Zn2CdMg3O6 [Cm]; MACE-MPA-0 (machine-learned potential); formation energy per atom -2.08 eV per atom
strontium stannate [Imma], +0.8% uniaxial strain along [100]; DFT-PBE; calculated band gap 1.56 eV; vs lab value: unstrained SrSnO3 (orthorhombic perovskite, Pnma): band gap = 4.27 eV (indirect)
B2 InPd; DFT-PBEsol; C44 57.04 GPa; melting point 1231 K; νH 0.388; vL (polycrystal) 4.120 km/s; isotropic aggregate VS 1.764 km/s; Debye temperature ΘD from the average sound velocity 230.2 K; vs lab value: melting point = 1285 °C (CsCl type)
PbGe [R-3m]; DFT (LDA) (remark: doubtful: it includes the strain energy of another functional's geometry); formation energy per atom 0.20 eV per atom
L10 NiZn [P4/mmm], -2.4% biaxial strain in the (001) plane; PET-OMAD-S (machine-learned potential); E_strained − E_unstrained 5.749 meV/atom; average in-plane stress (σxx + σyy)/2 (tensile > 0) -3.251 GPa
GaIn2As3 [P3m1], +1.5% biaxial strain in the (0001) plane; PET-OMat-S+D3(BJ) (machine-learned potential); mean atomic volume 27.3 Å^3/atom
NaEuGa6 [P4/mmm]; DFT (LDA); maximum atom-resolved spin moment 6.609 μB
PtNi2Co [P2/m]; optB88-vdW; electronic DOS in a window of about ±0.2 eV centered on the Fermi energy 1.339 states/eV per atom; mean magnitude of the group velocity on the Fermi surface 2.618 10⁵ m/s; spin polarization near the Fermi level -68.17 %; maximum atom-resolved spin moment 1.664 μB
NiCo2Fe3 [P4/mmm]; revPBE (remark: doubtful: it includes the strain energy of another functional's geometry); formation energy per atom -0.05 eV per atom
ordered Al0.5In1.5O3 [R-3]; DFT (LDA) (remark: doubtful); reciprocal of the direction-averaged inverse hole effective mass 1.343 m_0
monoclinic InSe [C2/m]; PBE+D3(BJ); lattice parameter a 11.89 angstrom; lattice parameter b 4.140 angstrom; unit-cell parameter c 4.504 angstrom; crystallographic density Dx 6.210 g/cm^3; avg. NN distance rNN 2.689 angstrom; interaxial angle β in the conventional cell 110.8 degrees; vs lab value: InSe (phase not stated): density = 5.55 g/cm³
YNbO4 [P-4m2], at 5 GPa; LAK; calculated band gap 2.20 eV; vs lab value: YNbO4 (C2/c) at ambient pressure: optical gap = 4.4 eV (luminescence excitation spectrum)
VNbZnCdO7 [P1], -1% biaxial strain in the (001) plane; DFT-PBE; largest Nb–ligand distance in the first coordination shell 1.944 angstrom; out-of-plane strain ε⊥ for the (001) orientation 1.089 %
ordered AlP0.5Sb0.5 [P-4m2]; PET-MAD-S 1.6 (machine-learned potential); min. optical phonon freq. at Γ (imag. as negative) 102.8 cm⁻¹
YScInN3 [Imm2]; MACE-MPA-0+D3(BJ) (machine-learned potential); min. optical phonon freq. at Γ (imag. as negative) 127.0 cm⁻¹
ordered Si0.5Ge0.5 [P-6m2], -0.5% biaxial strain in the (10-10) plane; Tersoff (force field) (remark: without LO-TO splitting); top zone-centre optical mode 509 cm⁻¹; vs lab value: Si0.5Ge0.5 (diamond-type random alloy, Fd-3m): highest zone-centre phonon = 490 cm⁻¹ (film, 300 K, Raman scattering)
wurtzite indium antimonide; PET-OMat-S (machine-learned potential); mean atomic volume 36.5 Å^3/atom; vs lab value: InSb (F-43m): volume = 34.12 Å³/atom (diffraction)
Ti2AgIn [P4mm], +2% uniaxial strain along [100], other dimensions held; DFT-PBE; electronic DOS in a window of about ±0.2 eV centered on the Fermi energy 0.988 states/eV per atom; mean magnitude of the group velocity on the Fermi surface 2.608 10⁵ m/s
hawleyite (cadmium sulfide), +1.5% uniaxial strain along [001]; DFT-r2SCAN; E_strained − E_unstrained 0.422 meV/atom; σ_uniaxial (tensile > 0) 0.412 GPa
CdAg2Sc [Fm-3m]; revTPSS; electronic DOS in a window of about ±0.2 eV centered on the Fermi energy 0.617 states/eV per atom; mean magnitude of the group velocity on the Fermi surface 5.273 10⁵ m/s
ordered Mg0.4Cd0.6O [I-4m2]; vdW-DF-cx; calculated lowest direct band-gap energy E_dir 0.475 eV
GeSb2SeTe3, sheet; PET-OMAD-S (machine-learned potential); min. optical phonon freq. at Γ (imag. as negative) 38.89 cm⁻¹
CdCaCl4 [P2/m]; PBE+D4; formation energy per atom -1.87 eV per atom
arsenic triiodide [R-3]; DFT-r2SCAN; reciprocal of the direction-averaged inverse hole effective mass 1.317 m_0